DFT results

rev-vdW-DF2 run on chromium vanadium telluride (CrVTe4) (P2/m), [010], [001] shear strain component = +3.6% finished: total magnetic moment per atom = 0.60 μB per atom
LAK run on strontium calcium tantalum oxide (Sr2CaTa3O9) (P4/mmm) (remark: doubtful) finished: electronic density of states near the Fermi level (within about 0.4 eV) = 0.225 states/eV per atom
PBEsol run on alpha-PbO2-type MgH2, +2% equibiaxial strain in (001), other strain components zero (remark: doubtful) finished: average electron effective mass = 0.42 m_0
PBE run on δ-WN finished: softest optical mode frequency at q = 0 (negative if unstable) = 450.8 cm^-1
PBE run on lead zirconium sulfide (PbZrS3) (Pnma) finished: harmonic mean of the directional hole effective masses = 0.885 m_0
LDA run on AlB2N3 (Cm) finished: average volume per atom = 9.0 Å^3/atom
LDA run on GeSiO4 (Cmmm), -1.5% biaxial strain in the (001) plane finished: softest optical mode frequency at q = 0 (negative if unstable) = 174.4 cm^-1, relative permittivity ε_r (electronic contribution, averaged over directions) = 3.814
MACE-MPA-0 (machine-learned potential) run on Hf3ZrC3As (Pmmm) finished: average volume per atom = 14.4 Å^3/atom
PBE+D3 run on gallium aluminum arsenide (Ga4AlAs5) (Imm2), -0.75% axial strain in the [100] direction finished: average electron effective mass = 0.04 m_0
HSE06@PBE run on ZrSSe (C2/m), +1.5% uniaxial strain along [010] finished: theoretical bandgap energy = 1.23 eV [expt.: ZrSSe (P-3m1): band gap = 1.46 eV (single crystal, n-type, approximate)]
PET-OMAD-S (machine-learned potential) run on Mg2SSe (R3m) finished: formation energy from the elements = -1.31 eV/atom
HSEsol run on PdN6H12O4 (C2/m) finished: theoretical E_g^dir = 1.610 eV
CHGNet 0.3.0 (machine-learned potential) run on CeB3C3 (R3m), +1.5% biaxial strain in the (0001) plane (remark: doubtful: it relaxed to a cell whose proportions differ from the given one's by over 8%) finished: ΔE vs. the undeformed cell = 0.777 meV/atom, average in-plane stress (tensile positive) = 0.763 GPa
PBEsol run on tantalum niobium boride (Ta8Nb2B5) (C2/m), in the unit cell of Ta8Nb2C5 finished: mean nearest-neighbour distance = 2.209 Å, ⟨d⟩ from the B site to its 6 NNs = 2.213 Å
PBE run on In2AlBC2 (P-6m2), external pressure of 2 GPa finished: theoretical bandgap energy = 0.00 eV
revTPSS run on B1 SiC (remark: doubtful: it includes the strain energy of another functional's geometry) finished: relative energy E_rel (reference: P3m1 structure) = 630.7 meV/atom
LDA run on SnGe3Te4 (Pm), +2% biaxial strain in the (001) plane finished: average volume per atom = 28.1 Å^3/atom
r2SCAN+D4 run on aluminum bismuth oxide (AlBiO3) (R-3), +2.4% equibiaxial strain in (0001), other strain components zero finished: ΔE vs. the undeformed cell = 13.75 meV/atom, average in-plane stress (tensile positive) = 6.150 GPa
PBEsol run on MnCo2NiB2 (Cm) finished: total magnetic moment per atom = 0.53 μB per atom
SevenNet-l3i5 (machine-learned potential) run on titanium tantalum carbide (TiTaC2) (P-6m2) finished: average volume per atom = 12.7 Å^3/atom
PBEsol run on tin hafnium sulfide (SnHfS4) (Cmmm) finished: theoretical bandgap energy = 0.00 eV
r2SCAN run on wurtzite ZnS, (0001) biaxial strain, ε = -1% finished: ΔE vs. the undeformed cell = 2.236 meV/atom, average in-plane stress (tensile positive) = -1.696 GPa
PBE run on TaHf2C3 (Immm) finished: average volume per atom = 12.0 Å^3/atom
PET-MAD-S 1.6 (machine-learned potential) run on SnGe3Si2N8 (Pm) finished: average volume per atom = 12.3 Å^3/atom
PBEsol run on YAlO3 (R-3c) finished: low-frequency dielectric constant = 56.5 [expt.: YAlO3 (phase not stated): static permittivity = 16 (77 K, at 10 GHz)]
optB86b-vdW run on Ag (Fm-3m) finished: average volume per atom = 17.1 Å^3/atom [expt.: volume = 17.05 Å³/atom (293 K, diffraction)]
PET-MAD-S 1.6 (machine-learned potential) run on SiGe5N8 (Pm), -1% axial strain in the [010] direction finished: average volume per atom = 11.9 Å^3/atom
PBEsol run on body-centered cubic Mo, Fmmm symmetry prior to relaxation finished: electronic density of states near the Fermi level (within about 0.2 eV) = 0.621 states/eV per atom, mean Fermi speed = 7.862 10⁵ m/s, total energy with respect to the body-centered cubic phase = -0.01 meV/atom
PW91 run on β1-PdZn (remark: without LO-TO splitting) finished: top zone-centre optical mode = 177 cm^-1
PBEsol run on cobalt platinum nickel silicide (CoPt3Ni4Si8) (Cm), -0.5% axial strain in the [001] direction finished: average volume per atom = 12.9 Å^3/atom
PBEsol run on niobium tungsten chromium nitride (NbWCr2N2) (P4/nmm), (100) biaxial strain, ε = +1.5% finished: average volume per atom = 10.9 Å^3/atom
PBEsol run on SiGe (Imm2), (010) biaxial strain, ε = +1% finished: average volume per atom = 21.6 Å^3/atom